DFT results

Q: What does DFT (PBEsol) give for CsKAgAs (Ama2) (remark: doubtful)?
A: The ε_∞ (isotropic average) is 7.223 and the polarization-averaged long-wavelength refractive index is 2.688.

Task: estimate the MACE-MPA-0 (machine-learned potential) result for CuRhLaCa (Amm2) (remark: without LO-TO splitting).
Answer: top zone-centre optical mode 164 cm-1

Task: estimate the DFT (PBEsol) result for AlGaB₂N₄ (Amm2) (remark: without LO-TO splitting).
Answer: top zone-centre optical mode 938 cm-1

Q: What does DFT (PBEsol) give for NiTa₂ (Fmmm)?
A: The electronic DOS in a window of about ±0.2 eV centered on the Fermi energy is 0.844 states/eV per atom and the Fermi-surface average of v_F is 4.210 10⁵ m/s.

Task: estimate the r2SCAN meta-GGA result for RhEuSi (P4/nmm).
Answer: shear sound speed (polycrystalline) 2.429 km s⁻¹ and Debye temperature (elastic) 291.0 K

Q: What does r2SCAN+rVV10 give for PdPt₂Ni (P4/mmm)?
A: The formation energy per atom is -0.12 eV atom⁻¹.

Task: estimate the HSE06 hybrid DFT result for InAu₂Pd (I4̄m2).
Answer: electronic DOS in a window of about ±0.2 eV centered on the Fermi energy 0.311 states/eV per atom, Fermi-surface average of v_F 11.50 10⁵ m/s, polycrystalline shear modulus in the Voigt-Reuss-Hill approximation 23.49 GPa, Hill-averaged Young's modulus 66.66 GPa, energy difference ΔE with respect to the P4/mmm phase 4.72 meV atom⁻¹ and ν_H 0.419

Q: What does DFT (PBEsol) give for Cu₂LiP₂ (I4/mmm)?
A: The electronic DOS in a window of about ±0.2 eV centered on the Fermi energy is 0.189 states/eV per atom, the polycrystalline shear modulus in the Voigt-Reuss-Hill approximation is 40.19 GPa, the Hill-averaged Young's modulus is 106.7 GPa, the elastic stiffness coefficient c11 is 169.5 GPa, the elastic stiffness coefficient c12 is 42.42 GPa and the elastic stiffness coefficient c13 is 74.39 GPa.

Task: estimate the r2SCAN meta-GGA result for AgFr₂AsCl₆ (Fm3̄m) (ε_biax = -2.4% in the (001) plane).
Answer: low-frequency dielectric constant 18.7

Task: estimate the rVV10 result for BiSb₃S₆ (Cm).
Answer: average first-shell bond length around the S site 2.857 angstrom

Task: estimate the DFT (PBEsol) result for Ga₃La₂Mg (P4/mmm).
Answer: cell volume per atom 22.8 Å^3/atom

Task: estimate the DFT-LDA result for Rh (I4/mmm).
Answer: electronic DOS in a window of about ±0.2 eV centered on the Fermi energy 1.442 states/eV per atom and Fermi-surface average of v_F 5.405 10⁵ m/s

Q: What does r2SCAN meta-GGA give for AgCuAsO4 (I-4)?
A: The cell volume per atom is 13.5 Å^3/atom.

Q: What does r2SCAN meta-GGA give for antiperovskite Sr₃NSb (Pm3̄m) (ε_biax = -2% in the (001) plane)?
A: The strain energy per atom is 9.296 meV atom⁻¹ and the average in-plane stress (tensile positive) is -2.716 GPa.

Q: What does r2SCAN meta-GGA give for Mg₂GeSiP₄ (I4̄)?
A: The hole effective mass m_h* harmonically averaged over directions is 0.359 m0 and the max. Γ phonon freq. (computed cell) is 469.8 cm-1.

Task: estimate the PET-OMAD-S (machine-learned potential) result for ordered GaAs₀.₂Sb₀.₈ (Cm).
Answer: formation energy per atom -0.15 eV atom⁻¹

Q: What does HSE06 hybrid DFT give for NiAs-type SnPt (P6₃/mmc) (ε_biax = -1.5% in the (0001) plane)?
A: The calculated bandgap is 0.00 eV.
In the lab, unstrained SnPt (B8_1, P63/mmc) shows a band gap of 0 eV (a metal, no gap).

Q: What does SCAN give for Ga₂Al₂P₂AsSb (Pmm2)?
A: The formation energy referenced to the Pmm2 phases of Ga₄P₂AsSb and Al₄P₂AsSb is 3.869 meV atom⁻¹.

Task: estimate the LDA+SOC result for KRbNaInF6 (F-43m) (remark: doubtful).
Answer: hole effective mass m_h* harmonically averaged over directions 2.967 m0

Q: What does HSE06 hybrid DFT give for PdSe₂F (C222₁)?
A: The formation energy per atom is -0.55 eV atom⁻¹.

Task: estimate the HSEsol result for Mo₃Nb₂ (R3̄m) (external pressure of 6 GPa).
Answer: minimum optical phonon frequency ω_min at the Γ point (imaginary modes negative) 218.6 cm-1

Q: What does HSE06 hybrid DFT give for MoGeSi (P6̄2m)?
A: The calculated bandgap is 0.00 eV.

Task: estimate the HSE06 hybrid DFT result for CaMn2Sb2 (P21/m).
Answer: electronic DOS in a window of about ±0.2 eV centered on the Fermi energy 0.164 states/eV per atom, spin polarization near the Fermi level -36.72 % and largest atomic spin magnetic moment 4.679 μB
Measurements on CaMn2Sb2 (P-3m1) find an ordered moment of 3.4 μB (for Mn, neutron diffraction).

Q: What does DFT-LDA give for MoVN (P31m) (using the TiMoN cell parameters)?
A: The electronic DOS in a window of about ±0.2 eV centered on the Fermi energy is 0.858 states/eV per atom.